First-principles data

compound & symmetry & case & experimental value & functional & volume [Å³ per atom] \\
\hline
B2 RuGa & Pm$\bar{3}$m & at 1.5 gigapascals & RuGa (Pm-3m) at ambient pressure: volume = 13.64 Å³/atom (diffraction) & DFT-PBE & 14 \\
Pb$_3$NBi & Pm$\bar{3}$m & - & - & DFT-PBEsol & 25 \\